CaNiPI (R3m) by DFT-LDA => ΔE_f -0.85 eV atom⁻¹
2H-WS2, freestanding sheet, 5-layer slab by PW91 => ionisation energy 5.23 eV; vs experimental value: WS2 (R3m): ionisation energy 5.74 eV (film, 1 layer)